Simulation summary

Task: estimate the GGA-PBEsol result for In2Ga2SeTe3 (space group Pmm2).
Answer: a-axis length 4.151 Å, b-axis lattice constant 5.959 Å, lattice constant c 8.359 Å, density ρ 6.673 g/cm^3, ⟨dNN⟩ 2.881 Å and minimum first-shell distance around Ga 2.801 Å

Task: estimate the r²SCAN result for SnSi7C8 (space group Pm) (+6.75% shear strain between [010] and [001]).
Answer: strain energy per atom 23.14 meV atom⁻¹ and shear stress 9.941 GPa

Task: estimate the vdW-DF-cx result for ScAlTe2H2 (space group Pmm2) (at 12 GPa).
Answer: electronic DOS in a window of about ±0.2 eV centered on the Fermi energy 0.176 states/eV per atom

Q: What does GGA-PBEsol give for nickel (space group Fm-3m) (at 3 GPa)?
A: The net magnetization is 0.62 μ_B/atom.
Measurements on Ni (fcc, Fm-3m) at ambient pressure find a saturation moment per atom of 0.604 μB.

Q: What does GW (G₀W₀@PBE) give for MgO (space group Pm-3n)?
A: The calculated minimum vertical band gap is 5.426 eV.
In experiments on MgO (Fm-3m), the band gap is 7.67 eV (ground-state structure, not zinc-blende).

Q: What does GGA-PBEsol give for Ti3AlC (space group Pm-3m)?
A: The minimum optical phonon frequency ω_min at the Γ point (imaginary modes negative) is 227.1 cm⁻¹.

Q: What does r²SCAN give for ordered ZnS0.75Se0.25 (space group P3m1)?
A: The formation energy is -0.95 eV per atom.

Q: What does DFT-LDA give for ordered In0.875Ga0.125As (space group Pm) (-2.25% biaxial strain in the (001) plane)?
A: The strain energy per atom is 11.29 meV atom⁻¹ and the average in-plane stress (tensile positive) is -3.037 GPa.

Q: What does GGA-PBE give for NbMn (space group R-3m) (+1.5% shear strain between [1-100] and [0001])?
A: The electronic DOS in a window of about ±0.2 eV centered on the Fermi energy is 0.997 states/eV per atom, the mean Fermi velocity ⟨vF⟩ is 4.460 10⁵ m/s, the strain energy per atom is 0.156 meV atom⁻¹ and the shear stress is 0.233 GPa.

Task: estimate the HSE06@PBE result for BAlN2 (space group P-4m2) (-1% biaxial strain in the (001) plane).
Answer: calculated minimum vertical band gap 4.528 eV

Task: estimate the PBE+D4 result for As2SeTe2 (space group R-3m) (remark: without LO-TO splitting).
Answer: maximum zone-center phonon frequency (no LO-TO splitting) 221 cm⁻¹

Q: What does GGA-PBE give for Al2PN (space group P-4m2) (remark: doubtful: differences from other cells or methods may come from unequal k-meshes, smearings or other settings)?
A: The K0 is 118 GPa.

Task: estimate the GGA-PBE result for GaAlNAs (space group P2221).
Answer: electronic DOS in a window of about ±0.4 eV centered on the Fermi energy 0.126 states/eV per atom and energy difference ΔE with respect to the Pmm2 ordered configuration -0.193 meV atom⁻¹

Task: estimate the GGA-PBE result for w-boron nitride (remark: without LO-TO splitting).
Answer: maximum zone-center phonon frequency (no LO-TO splitting) 1110 cm⁻¹
Measurements on BN (hexagonal layered (h-BN), P63/mmc) find a highest zone-centre phonon of 1365 cm⁻¹ (powder, Raman spectroscopy).

Q: What does GGA-PBE give for Ag3Bi (space group Pm-3m)?
A: The K0 is 72 GPa.

Task: estimate the r²SCAN result for fcc cobalt (spins ferromagnetic).
Answer: volume 10.8 A^3/atom
As measured, Co (Fm-3m) has a volume of 11.13 Å³/atom (291 K, diffraction).

Task: estimate the RPBE+D3 result for corundum-type indium(III) oxide.
Answer: volume 13.4 A^3/atom
Measurements on it find a volume of 12.61 Å³/atom (diffraction).

Q: What does rVV10 give for cobalt phosphorus trisulfide (space group C2) (remark: not the ground state; doubtful)?
A: The net magnetization is 0.05 μ_B/atom.

Task: estimate the GGA-PBEsol result for ordered Ti0.5Zr0.5C (space group P4/mmm) (on the lattice of HfZrC2).
Answer: ⟨dNN⟩ 2.320 Å and ⟨dNN⟩ (Ti site, 6-fold coordination) 2.320 Å

Q: What does PW91 give for low cristobalite (silicon dioxide) (+2% biaxial strain in the (100) plane)?
A: The volume is 14.1 A^3/atom.
Experimentally, unstrained SiO2 (P41212) has a volume of 14.35 Å³/atom (diffraction).

Q: What does GGA-PBEsol give for silver(I) chloride (space group P63mc)?
A: The volume is 25.4 A^3/atom.
In experiments on AgCl (Fm-3m), the volume is 21.33 Å³/atom (diffraction).

Task: estimate the r²SCAN result for tetragonal germania (+1.5% biaxial strain in the (001) plane).
Answer: strain energy per atom 4.657 meV atom⁻¹ and average in-plane stress (tensile positive) 5.694 GPa

Q: What does DFT-LDA give for MgAg (space group R-3m) (-3% biaxial strain in the (0001) plane) (remark: without LO-TO splitting)?
A: The maximum zone-center phonon frequency (no LO-TO splitting) is 249 cm⁻¹.

Q: What does GGA-PBEsol give for cubic perovskite calcium titanium oxide (at 1.5 GPa)?
A: The a-axis length is 3.839 Å, the density ρ is 3.990 g/cm^3, the ⟨dNN⟩ is 2.078 Å, the minimum first-shell distance around Ti is 1.919 Å, the largest Ti–ligand distance in the first coordination shell is 1.919 Å and the relative volume change is -0.767 %.
Experiment gives CaTiO3 (Pnma) at ambient pressure a density of 4 g/cm³. Experiment gives CaTiO3 (perovskite (E2_1), Pm-3m) at ambient pressure a = 3.81 Å (indexed as cubic perovskite type).

Task: estimate the r²SCAN result for InFeSeTe (space group P3m1).
Answer: electronic DOS in a window of about ±0.2 eV centered on the Fermi energy 0.429 states/eV per atom, DOS spin polarization near EF -50.59 % and largest local magnetic moment (spin contribution) 2.854 μ_B

Q: What does GGA-PBEsol give for CaPbC2O6 (space group R-3) (remark: without LO-TO splitting)?
A: The maximum zone-center phonon frequency (no LO-TO splitting) is 1416 cm⁻¹.

Q: What does PBE+D3 give for ordered Sn0.25Si0.75C (space group P-43m) (-1.2% uniaxial strain along [111])?
A: The strain energy per atom is 2.336 meV atom⁻¹ and the applied uniaxial stress (σ > 0 for tension) is -5.360 GPa.

Q: What does DFT-LDA give for 1T-hafnium disulphide?
A: The calculated minimum vertical band gap is 1.623 eV.

Task: estimate the GGA-PBE result for HgIn (space group P-6m2).
Answer: volume 27.2 A^3/atom
Experimentally, HgIn (R-3m) has a volume of 24.25 Å³/atom (diffraction).

Task: estimate the GGA-PBEsol result for ordered In0.5Ga0.5N (space group R-3m) (remark: doubtful).
Answer: mean electronic dielectric constant ε∞ 9.614 and direction-averaged n(0) 3.101

Task: estimate the GGA-PBE result for La3Ni3Si7 (space group Amm2).
Answer: volume 17.6 A^3/atom

Task: estimate the GGA-PBE result for LiPb2O6I (space group Fm-3m) (+1.5% biaxial strain in the (111) plane) (remark: doubtful).
Answer: hole effective mass (harmonic mean over directions) 1.717 m₀